DFT results

With LDA, we obtain for CuAuO$_2$ in R$\bar{3}$m, No. 166 a DOS within ~0.2 eV of E$_F$ of 0.479 states/eV per atom and a mean Fermi speed of 3.339 10⁵ m/s.
Calculations on TaMoPt4Si6 in Pm with MACE-MPA-0 (machine-learned potential) yield a G$_{VRH}$ of 88.09 GPa and a Young's modulus (Voigt–Reuss–Hill average) of 229.3 GPa.
Calculations on MgCd$_2$ZnS$_4$ in P3m1, No. 156 (biaxially strained by +1% in the (0001) plane) with HSE06@PBE yield a calculated smallest direct gap of 2.630 eV.
Calculations on stannic oxide in P6$_2$22, No. 180 with r²SCAN yield a volume of 22.7 Å^3/atom. When SnO2 (P42/mnm) is measured, the volume is 11.91 Å³/atom (diffraction).
With r²SCAN, we obtain for tungstic oxide in P$\bar{4}$2$_1$m, No. 113 a volume of 14.0 Å^3/atom. As measured, WO3 (P21/c) has a volume of 13.22 Å³/atom (diffraction).
With SevenNet-0 (machine-learned potential), we obtain for GaAl$_2$AsSb$_2$ in P3m1, No. 156 (biaxially strained by -1.5% in the (0001) plane) (remark: without LO-TO splitting) a highest Γ-point phonon frequency of 320 1/cm.
Calculations on Co2CrCGe in Cmcm with GGA-PBE yield a net spin moment of 0.00 μB/atom.
With GGA-PBEsol, we obtain for A15 Nb$_3$Pt a lattice parameter along the a axis of 5.127 Å, a density ρ of 11.68 g/cm³, a mean nearest-neighbour distance of 2.639 Å, a shortest bond length from Pt to its first coordination sphere of 2.866 Å and a first-shell Pt bond distance (max.) of 2.866 Å. Experimentally, it has a = 5.153 Å and a density of 11.5 g/cm³.
With GGA-PBE, we obtain for TaNbC$_2$ in P4/mmm, No. 123 a DOS within ~0.4 eV of E$_F$ of 0.343 states/eV per atom and an energy difference ΔE with respect to the R$\bar{3}$m ordered configuration of 1.407 meV per atom.
Calculations on GeSc2Se2Te2 in R-3m with PBE+D3(BJ) yield a DOS within ~0.2 eV of E$_F$ of 0.837 states/eV per atom.
With LDA, we obtain for Li$_2$PdO$_2$ in C2, No. 5 (remark: doubtful: it includes the strain energy of another functional's geometry) an enthalpy of formation of -1.59 eV atom⁻¹.
With GGA-PBEsol, we obtain for ScRh$_6$C$_2$S$_2$ in Pm, No. 6 a volume of 13.2 Å^3/atom.
With BLYP, we obtain for Cd5S3Se2 in R3m (+2% biaxial strain in the (0001) plane, other dimensions held) a calculated band gap of 0.77 eV.
Calculations on Ta$_4$Nb$_4$SiCN$_4$ in C222, No. 21 (biaxially strained by -4.5% in the (001) plane) with GGA-PBE yield a DOS within ~0.4 eV of E$_F$ of 0.390 states/eV per atom.
Calculations on a nanosheet of Mo$_2$SeS$_3$ (uniaxial strain of +2.4% parallel to the shortest primitive vector, no Poisson relaxation) with GLLB-SC yield a m$_e$* of 0.44 m₀.
Calculations on MgMn$_2$F$_8$ in I422, No. 97 with PBE+U yield a volume of 12.5 Å^3/atom.
Calculations on ScSb$_3$Se$_4$Te$_2$ in R3m, No. 160 (uniaxial [0001] strain of +1%) with PBE+D3(BJ) yield a volume of 27.3 Å^3/atom.
With r²SCAN, we obtain for titanium monocarbide in P6$_3$mc, No. 186 a density of states at the Fermi energy of 0.112 states/eV per atom.
Calculations on InGaAl2P4 in P1 with HSE06@PBE yield a calculated band gap of 1.99 eV.
Calculations on aluminum orthophosphate in I$\bar{4}$, No. 82 (biaxially strained by -1% in the (001) plane) with r²SCAN yield a static k value of 3.7. In the lab, unstrained AlPO4 (phase not stated) shows a static permittivity of 3 (microwave dielectric ceramic).
With GGA-PBEsol, we obtain for AlB$_2$N$_2$P in Cm, No. 8 an enthalpy of formation of -0.60 eV atom⁻¹.
With RPBE, we obtain for Li$_3$TaSe$_2$Te$_2$ in F$\bar{4}$3m, No. 216 (remark: doubtful: it includes the strain energy of another functional's geometry) an energy difference ΔE with respect to the Cmm2 ordered configuration of 2.454 meV per atom.
Calculations on Hf$_2$ZrRuN$_4$ in Pmmm, No. 47 (biaxially strained by -0.8% in the (001) plane) with r²SCAN yield a first-shell Zr bond distance (max.) of 2.250 Å and an ε$_{zz}$ (z normal to the (001) plane) of 0.632 %.
With CHGNet 0.3.0 (machine-learned potential), we obtain for SnGeSTe in R3m, No. 160 (biaxially strained by -3.6% in the (0001) plane) a softest optical mode frequency at q = 0 (negative if unstable) of -69.19 1/cm.